Task: estimate the HSE06 result for a (100)-oriented SnZn2Sb2 surface (I4cm) (8.3 Å thick film) (remark: doubtful: it includes the strain energy of another functional's geometry).
Answer: specific surface energy 0.3 J/m²

Q: What does r²SCAN give for Hf5Fe4Zn (P4/mmm)?
A: The heat of formation is -0.1 eV per atom.

Q: What does PBEsol+DMFT give for a (001)-oriented Y2FeC2 surface (C2/m) (11.3 Å thick film)?
A: The largest long-lived d-shell local moment in the paramagnetic state is 0.679 μB, the largest instantaneous d-shell magnetic moment is 1.814 μB and the m*/m_band is 1.502.

Q: What does PET-OMat-S (machine-learned potential) give for Ti6IrCo (I4/mmm)?
A: The elastic modulus C44 is 77.83 GPa, the ν (Hill average) is 0.316, the longitudinal acoustic velocity (polycrystalline average) is 5.461 km s⁻¹, the aggregate shear-wave velocity VS is 2.831 km s⁻¹ and the Debye temperature from elastic constants is 377.7 K.

Task: estimate the SG4 result for a neutral zinc antisite on the gallium site (Zn_Ga) in Cu9ZnGa2 (P4/mmm) (48 atoms per supercell).
Answer: electronic density of states near the Fermi level (within about 0.4 eV) 0.293 states/eV per atom

Task: estimate the r²SCAN result for a (010) slab of TiPt2 (approximately 8 Å thick, with Ni on the outermost Pt sites).
Answer: electronic density of states near the Fermi level (within about 0.2 eV) 0.858 states/eV per atom, spin polarization near the Fermi level 5.75 % and largest local magnetic moment (spin contribution) 0.818 μB

Task: estimate the HSE06 result for a neutral beryllium vacancy defect (Vac_Be) (site 1 of 3) in Be3CdZn3S7 (R3m) (42 atoms per supercell).
Answer: calculated maximum gap around the Fermi energy 2.719 eV, calculated energy of the lowest unoccupied state relative to the highest occupied state 0.000 eV, M_tot per cell 2 μB and largest local magnetic moment (spin contribution) 0.315 μB

Task: estimate the r2SCAN+SOC result for a (11-20)-oriented Ti2PBi surface (P6_3/mmc) (3.6 Å thick film).
Answer: electronic density of states near the Fermi level (within about 0.2 eV) 0.676 states/eV per atom

Task: estimate the PBEsol result for a (010) film of NbW2Mo (about 9 Å thick (on the ordered crystal's own axes), with Ta for the outermost Mo).
Answer: average nearest-neighbour interatomic distance 2.694 Å, thickness between the outermost atoms 6.766 Å and distance from a substituted site to the nearest host atom in the film 2.758 Å

Task: estimate the r²SCAN result for a neutral selenium vacancy defect (Vac_Se) (site 2 of 5) in Ta2Sn3Se10 (P-1) (relative to the pure elements, supercell of 30 atoms) (remark: doubtful: it includes the strain energy of another functional's geometry).
Answer: E_form 1.9 eV

Task: estimate the PBEsol result for a platinum atom occupying a germanium lattice site (Pt_Ge) in Hf2Ge (I4/mcm) (1 in every 8 substituted).
Answer: unit-cell parameter a 6.546 Å, lattice constant c 5.289 Å, ⟨dNN⟩ (dopant site, 10-fold coordination) 2.773 Å and ΔV_atom/V_atom 0.582 %

Task: estimate the HISS result for a (10-10)-oriented PbSnS2 surface (P-3m1) (4.7 Å thick film) (remark: doubtful: it includes the strain energy of another functional's geometry).
Answer: specific surface energy 0.1 J/m²

Task: estimate the PBEsol result for the (010) surface of UTi2O6 (C2/m) (7.5 Å film).
Answer: magnetic moment 0.2 Bohr magnetons per atom

Task: estimate the PBEsol result for a (110)-oriented Sc3Rh2Al surface (P4/mmm) (9.1 Å thick film) (remark: doubtful).
Answer: electronic density of states near the Fermi level (within about 0.2 eV) 0.705 states/eV per atom

Task: estimate the r²SCAN result for Rb2ScAgF6 (R-3).
Answer: unit-cell parameter a 6.266 Å and lattice constant c 15.05 Å

Q: What does HSE06 give for Ag2Hg6BiSbO12 (R-3)?
A: The calculated Eg is 1.5 eV.

Q: What does r²SCAN give for a (110)-oriented RuCo4Ni3 surface (Pmm2) (10.1 Å thick film) (remark: doubtful)?
A: The specific surface energy is 2.2 J/m².

Task: estimate the PBEsol result for WMoSiGe3 (Cm) (remark: without LO-TO splitting).
Answer: maximum zone-center phonon frequency (no LO-TO splitting) 349 cm-1

Q: What does LDA give for the (100) surface of HfCuGe2 (P4/nmm) (7.5 Å film)?
A: The WF is 4.6 eV.

Q: What does r²SCAN give for a (100) slab of Ag5Al3 (~9 Å slab cut parallel to {103} of the tetragonal parent structure, with Pd occupying the outermost Ag sites) (remark: doubtful)?
A: The electronic density of states near the Fermi level (within about 0.2 eV) is 0.366 states/eV per atom.

Task: estimate the vdW-DF-cx result for a (11-20)-oriented AuCu5Sn6 surface (R-3) (7.2 Å thick film) (remark: doubtful: it includes the strain energy of another functional's geometry).
Answer: specific surface energy 1.2 J/m²

Q: What does LAK give for K3Ag3As2 (R-3m)?
A: The average volume per atom is 29 Å3/atom.
As measured, it has a volume of 27.64 Å³/atom (diffraction).

Task: estimate the HSE06+D3(BJ) result for Zr3TaSe8 (R-3m) (remark: doubtful: it includes the strain energy of another functional's geometry).
Answer: heat of formation -1.3 eV per atom

Q: What does r²SCAN give for CrSi2-type TaGe2?
A: The electronic density of states near the Fermi level (within about 0.4 eV) is 0.304 states/eV per atom.

Task: estimate the PBEsol result for Hf2RuRh (P4/mmm) (remark: without LO-TO splitting).
Answer: maximum zone-center phonon frequency (no LO-TO splitting) 188 cm-1

Task: estimate the r²SCAN result for CsKCdSn (Amm2).
Answer: calculated maximum gap around the Fermi energy 0.292 eV and calculated energy of the lowest unoccupied state relative to the highest occupied state 0.292 eV

Task: estimate the r²SCAN result for a lead atom occupying a silver lattice site (Pb_Ag) (5-fold site) in Ag2Cr2O7 (P-1) (1 in every 8 substituted).
Answer: unit-cell parameter a 6.859 Å, b-axis length 6.971 Å, lattice constant c 7.093 Å, ⟨dNN⟩ (dopant site, 5-fold coordination) 2.504 Å and ΔV_atom/V_atom 1.764 %

Q: What does r²SCAN give for SrNiAl2 (Cmcm)?
A: The unit-cell parameter a is 4.106 Å, the b-axis length is 11.36 Å, the lattice constant c is 7.154 Å, the calculated density is 3.987 g/cm³, the average nearest-neighbour interatomic distance is 2.602 Å and the separation of the closest pair of atoms is 2.463 Å.

Task: estimate the r²SCAN result for LuSbO4 (P4/nbm).
Answer: calculated Eg 2.7 eV

Task: estimate the HSE06 result for Rb2K2OBr2 (I4/mmm).
Answer: conduction-band effective mass 0.40 m0

Q: What does PBEsol give for a (001)-oriented FePt2 surface (I4_1/amd) (11.5 Å thick film)?
A: The specific surface energy is 2.6 J/m².

Task: estimate the LDA result for the (001) surface of AgSbS2 (P2/c) (10.8 Å film) (remark: doubtful: it includes the strain energy of another functional's geometry).
Answer: specific surface energy 0.4 J/m²